DFT results

Crystal  Space group  Case  expt.  Method  Remark  Result
PbRuO$_4$  No. 113  biaxially strained by -2% in the (100) plane  -  DFT-PBEsol  -  unit-cell edge length c 6.513 angstrom; density 8.449 g/cc; average nearest-neighbour interatomic distance 1.965 angstrom; shortest Ru nearest-neighbour distance 1.915 angstrom; distance from ruthenium to the furthest atom in its first coordination sphere 1.988 angstrom; strain perpendicular to the (100) plane 2.586 %
KCa$_4$AsO$_3$  No. 187  biaxially strained by -3% in the (10$\bar{1}$0) plane  -  DFT-PBE  -  unit-cell edge length c 4.484 angstrom; density 2.522 g/cc; average nearest-neighbour interatomic distance 2.358 angstrom; shortest As nearest-neighbour distance 2.979 angstrom; distance from arsenic to the furthest atom in its first coordination sphere 2.984 angstrom; strain perpendicular to the (10$\bar{1}$0) plane 2.223 %
Mo$_4$AlC$_3$  No. 194  -1.5% uniaxial strain parallel to [11$\bar{2}$0]  -  DFT (r2SCAN)  -  unit-cell edge length c 23.41 angstrom; density 7.710 g/cc; average nearest-neighbour interatomic distance 2.203 angstrom; shortest C nearest-neighbour distance 2.053 angstrom; distance from carbon to the furthest atom in its first coordination sphere 2.231 angstrom; mean transverse strain ε$_{trans}$ 0.407 %
Al$_2$Cu  No. 139  +1% uniaxial strain parallel to [100]  unstrained Al2Cu (θ', tetragonal, I4/mmm): a = 4.04, c = 5.8 Å (precipitate in Al-Li alloys); unstrained Al2Cu (θ, I4/mcm): density 4.36 g/cm³  DFT-PBEsol  -  unit-cell edge length c 11.20 angstrom; density 4.536 g/cc; average nearest-neighbour interatomic distance 2.608 angstrom; shortest Al nearest-neighbour distance 2.608 angstrom; distance from aluminum to the furthest atom in its first coordination sphere 2.916 angstrom; mean transverse strain ε$_{trans}$ -0.280 %
ordered In$_{0.5}$Ga$_{0.5}$N  No. 115  +1% uniaxial strain parallel to [100]  -  DFT-PBE  -  unit-cell edge length c 4.813 angstrom; density 6.351 g/cc; average nearest-neighbour interatomic distance 2.043 angstrom; shortest N nearest-neighbour distance 1.999 angstrom; distance from nitrogen to the furthest atom in its first coordination sphere 2.169 angstrom; mean transverse strain ε$_{trans}$ -0.269 %
D022 Mn$_3$Ga  No. 139  +2% uniaxial strain parallel to [100]  unstrained Mn3Ga (D0_22, I4/mmm): a = 3.91, c = 7.113 Å (polycrystal, annealed at 400 C, XRD Rietveld refinement); unstrained Mn3Ga (tetragonal, I4/mmm): density 7184 kg/m³ (300 K, from X-ray cell)  DFT-PBEsol  -  unit-cell edge length c 6.946 angstrom; density 8.060 g/cc; average nearest-neighbour interatomic distance 2.516 angstrom; shortest Mn nearest-neighbour distance 2.508 angstrom; distance from manganese to the furthest atom in its first coordination sphere 2.639 angstrom; mean transverse strain ε$_{trans}$ -0.904 %
NbP  No. 109  biaxially strained by -3% in the (100) plane  unstrained NbP (tetragonal, I41md): density 6.5 g/cm³ (298 K); unstrained NbP (β, NbAs type, I41md): a = 3.334, c = 11.378 Å  DFT-PBE  -  unit-cell edge length c 11.09 angstrom; density 6.666 g/cc; average nearest-neighbour interatomic distance 2.510 angstrom; shortest Nb nearest-neighbour distance 2.494 angstrom; distance from niobium to the furthest atom in its first coordination sphere 2.527 angstrom; strain perpendicular to the (100) plane 2.686 %
ordered In$_{0.5}$Ga$_{0.5}$Te  No. 23  biaxially strained by -3% in the (001) plane  -  DFT-PBE  doubtful  unit-cell edge length c 8.756 angstrom; strain perpendicular to the (001) plane 3.061 %
Al$_2$NP  No. 160  +0.5% uniaxial strain parallel to [11$\bar{2}$0]  -  PBE+D3(BJ)  -  unit-cell edge length c 17.35 angstrom; density 2.761 g/cc; average nearest-neighbour interatomic distance 2.023 angstrom; shortest Al nearest-neighbour distance 1.899 angstrom; distance from aluminum to the furthest atom in its first coordination sphere 2.058 angstrom; mean transverse strain ε$_{trans}$ -0.153 %
TiOsAs  No. 157  -  -  DFT-PBEsol  doubtful: the cell's symmetry or starting geometry may have kept it from a lower structure  unit-cell edge length c 3.801 angstrom
tetragonal ZrO$_2$  -  +0.8% uniaxial strain parallel to [100]  unstrained ZrO2 (tetragonal, P42/nmc): a = 3.64, c = 5.27 Å (high-temperature form), density 6.1 g/cm³  DFT-PBEsol  -  unit-cell edge length c 5.173 angstrom; density 6.129 g/cc; average nearest-neighbour interatomic distance 2.076 angstrom; shortest Zr nearest-neighbour distance 2.073 angstrom; distance from zirconium to the furthest atom in its first coordination sphere 2.084 angstrom; mean transverse strain ε$_{trans}$ -0.264 %
CoNiSi$_4$  No. 123  -2.4% uniaxial strain parallel to [100]  -  DFT-PBEsol  -  unit-cell edge length c 5.419 angstrom; density 5.083 g/cc; average nearest-neighbour interatomic distance 2.291 angstrom; shortest Co nearest-neighbour distance 2.280 angstrom; distance from cobalt to the furthest atom in its first coordination sphere 2.297 angstrom; mean transverse strain ε$_{trans}$ 0.754 %
CdGeN2  P3m1  +1% biaxial strain in the (10-10) plane  -  DFT-PBEsol  -  unit-cell edge length c 5.833 angstrom; density 6.511 g/cc; average nearest-neighbour interatomic distance 1.925 angstrom; shortest Cd nearest-neighbour distance 2.169 angstrom; distance from cadmium to the furthest atom in its first coordination sphere 2.286 angstrom; strain perpendicular to the (10$\bar{1}$0) plane -0.974 %
NbMoN2  P-3m1  -1.2% biaxial strain in the (10-10) plane  -  DFT-PBE  -  unit-cell edge length c 5.692 angstrom; density 8.724 g/cc; average nearest-neighbour interatomic distance 2.185 angstrom; shortest Mo nearest-neighbour distance 2.176 angstrom; distance from molybdenum to the furthest atom in its first coordination sphere 2.181 angstrom; strain perpendicular to the (10$\bar{1}$0) plane 0.954 %
Na$_2$CaNI  No. 123  -1.5% uniaxial strain parallel to [100]  -  DFT-PBE  -  unit-cell edge length c 4.747 angstrom; density 3.262 g/cc; average nearest-neighbour interatomic distance 2.617 angstrom; shortest I nearest-neighbour distance 3.407 angstrom; distance from iodine to the furthest atom in its first coordination sphere 3.489 angstrom; mean transverse strain ε$_{trans}$ 0.271 %
rhombohedral KAsF6  R-3  -3% uniaxial strain along [11-20]  unstrained KAsF6 (R-3): c = 7.32 Å (single crystal, single-crystal XRD)  DFT-PBE  -  unit-cell edge length c 7.430 angstrom; density 3.077 g/cc; average nearest-neighbour interatomic distance 1.912 angstrom; shortest F nearest-neighbour distance 1.774 angstrom; distance from fluorine to the furthest atom in its first coordination sphere 1.776 angstrom; mean transverse strain ε$_{trans}$ 1.459 %
Ba$_2$CaWO$_6$  No. 87  biaxially strained by +2.4% in the (110) plane  unstrained Ba2CaWO6 (I4/m): a = 5.937, c = 8.402 Å (diffraction)  DFT-PBEsol  -  unit-cell edge length c 8.632 angstrom; density 6.541 g/cc; average nearest-neighbour interatomic distance 2.137 angstrom; shortest O nearest-neighbour distance 1.922 angstrom; distance from oxygen to the furthest atom in its first coordination sphere 1.955 angstrom; strain perpendicular to the (110) plane -1.421 %
Mo$_2$CoNiSi$_2$  No. 166  +0.75% uniaxial strain parallel to [11$\bar{2}$0]  -  DFT-PBEsol  -  unit-cell edge length c 18.70 angstrom; density 7.091 g/cc; average nearest-neighbour interatomic distance 2.372 angstrom; shortest Ni nearest-neighbour distance 2.364 angstrom; distance from nickel to the furthest atom in its first coordination sphere 2.417 angstrom; mean transverse strain ε$_{trans}$ -0.286 %
t-Se  -  -  a = 4.36, c = 4.95 Å (gray (hexagonal)), density 4.792 g/cm³ (hexagonal-rhombohedral, 293 K)  r2SCAN+D3(BJ)  -  unit-cell edge length c 5.022 angstrom; density 4.855 g/cc; average nearest-neighbour interatomic distance 2.384 angstrom; shortest Se nearest-neighbor distance 2.384 angstrom
Hf$_2$Ni$_2$Sn  No. 127  +2.25% uniaxial strain parallel to [100]  -  DFT-PBE  -  unit-cell edge length c 3.363 angstrom; density 11.50 g/cc; average nearest-neighbour interatomic distance 2.637 angstrom; shortest Ni nearest-neighbour distance 2.532 angstrom; distance from nickel to the furthest atom in its first coordination sphere 2.861 angstrom; mean transverse strain ε$_{trans}$ -0.748 %
Ir$_2$ZnSi$_2$  No. 164  biaxially strained by +1.5% in the (0001) plane  -  DFT-PBE  doubtful  unit-cell edge length c 5.256 angstrom
corundum-type Rh$_2$O$_3$  -  biaxially strained by +1.5% in the (10$\bar{1}$0) plane  unstrained Rh2O3 (corundum type, R-3c): a = 5.11, c = 13.82 Å; unstrained Rh2O3 (rhombohedral, R-3c): density 8.2 g/cm³  DFT-PBEsol  -  unit-cell edge length c 14.11 angstrom; density 7.850 g/cc; average nearest-neighbour interatomic distance 2.037 angstrom; shortest O nearest-neighbour distance 2.036 angstrom; distance from oxygen to the furthest atom in its first coordination sphere 2.084 angstrom; strain perpendicular to the (10$\bar{1}$0) plane -1.629 %
ordered W$_{0.5}$Mo$_{0.5}$O$_3$  No. 99  biaxially strained by -1% in the (001) plane  -  DFT (r2SCAN)  doubtful  unit-cell edge length c 4.062 angstrom; average nearest-neighbour interatomic distance 1.802 angstrom; shortest Mo nearest-neighbour distance 1.704 angstrom; strain perpendicular to the (001) plane 1.216 %
ordered Cd$_{0.25}$Hg$_{0.25}$Zn$_{0.5}$S  No. 156  biaxially strained by +2% in the (10$\bar{1}$0) plane  -  DFT-PBEsol  -  unit-cell edge length c 13.35 angstrom; density 5.298 g/cc; average nearest-neighbour interatomic distance 2.389 angstrom; shortest Cd nearest-neighbour distance 2.501 angstrom; distance from cadmium to the furthest atom in its first coordination sphere 2.534 angstrom; strain perpendicular to the (10$\bar{1}$0) plane -2.026 %